Calculated properties

Crystal & Space group & System & Method & Remark & Cell volume per atom [Å³/atom] & experiment \\
\hline
tetragonal Pd$_{3}$Ge & #140 & - & HISS & - & 15 & - \\
Ge2SiC & Pmm2 & - & optPBE-vdW & doubtful: the k-mesh, or the interpolation on it, may be too coarse & 17 & - \\
CrB-type ZrPd & - & - & DFT-PBEsol & - & 19 & - \\
rhombohedral ordered In$_{0.5}$Ga$_{0.5}$S & #160 & - & HSE06+D3(BJ) & - & 23 & - \\
AgCuHgSnTe4 & I-4 & at 6 GPa & hybrid DFT (HSE06) & - & 29 & - \\
SiO2 & R32 & at 20 GPa & DFT (r2SCAN) & - & 12 & SiO2 (P3221) at ambient pressure: volume 12.56 Å³/atom (diffraction) \\
cubic NaAg$_{3}$HfS$_{4}$ & #215 & - & DFT (r2SCAN) & - & 25 & - \\
orthorhombic Cd$_{3}$HgSSeTe$_{2}$ & #38 & - & hybrid DFT (HSE06) & - & 31 & - \\
cubic Zr$_{4}$C$_{3}$P & #221 & - & LAK & - & 15 & - \\
trigonal InSnSb & #156 & +1.5% uniaxial strain along [0001] & hybrid DFT (HSE06) & - & 30 & - \\
hexagonal LaPd$_{2}$Al$_{3}$ & #191 & - & DFT (LDA) & - & 18 & volume 18.51 Å³/atom (diffraction) \\
orthorhombic VWRhPt & #47 & - & DFT (LDA) & - & 14 & - \\
AgAlO2 & P63/mmc & +1% uniaxial strain along [0001] & DFT (LDA) & - & 11 & unstrained AgAlO2 (P63/mmc): volume 11.09 Å³/atom (diffraction) \\
YInGa2N4 & P3m1 & - & PET-OMat-S (machine-learned potential) & - & 14 & - \\
hexagonal PtGa & #194 & - & DFT-PBEsol & - & 17 & - \\
rhombohedral Al$_{3}$B$_{2}$P$_{3}$As$_{2}$ & #160 & +1.5% biaxial strain in the (0001) plane & DFT (r2SCAN) & - & 18 & - \\
cubic Sc$_{3}$SnO & #221 & - & DFT (LDA) & - & 16 & - \\
cubic YCu$_{4}$Ag & #216 & - & PET-OMat-S (machine-learned potential) & - & 15 & - \\
tetragonal SrMoSe$_{4}$ & #88 & - & PET-OMat-S (machine-learned potential) & - & 30 & - \\
HgBiSb & P3m1 & - & HSEsol & - & 29 & - \\
ScCu2InO4 & P-3m1 & - & r2SCAN+D3(BJ)-ATM & - & 13 & - \\
magnesium metasilicate perovskite & - & - & DFT (r2SCAN) & - & 8 & volume 8.13 Å³/atom (diffraction) \\
trigonal HfZr$_{2}$Se$_{6}$ & #162 & - & rVV10 & - & 26 & - \\
hexagonal MoNi$_{2}$ & #191 & - & MACE-MPA-0 (machine-learned potential) & - & 12 & - \\
monoclinic La$_{3}$As$_{2}$ & #12 & - & DFT (r2SCAN) & - & 34 & - \\
trigonal BaBiSbO$_{6}$ & #149 & - & r2SCAN+D3(BJ)-ATM & - & 17 & - \\
tetragonal RuIrGa$_{2}$ & #123 & - & DFT (r2SCAN) & - & 14 & - \\
rhombohedral Pd$_{2}$CuSn$_{4}$ & #166 & +0.8% biaxial strain in the (10-10) plane & hybrid DFT (HSE06) & - & 21 & - \\
hexagonal LaAuZn & #187 & - & PET-OMat-S (machine-learned potential) & - & 24 & - \\
trigonal ordered Mg$_{0.75}$Cd$_{0.25}$O & #156 & - & PBEsol+D3(BJ) & - & 13 & - \\
tetragonal BaLaS$_{2}$F & #129 & - & DFT-PBEsol & - & 25 & - \\
hexagonal Ag$_{3}$Al & #187 & - & DFT (LDA) & - & 16 & - \\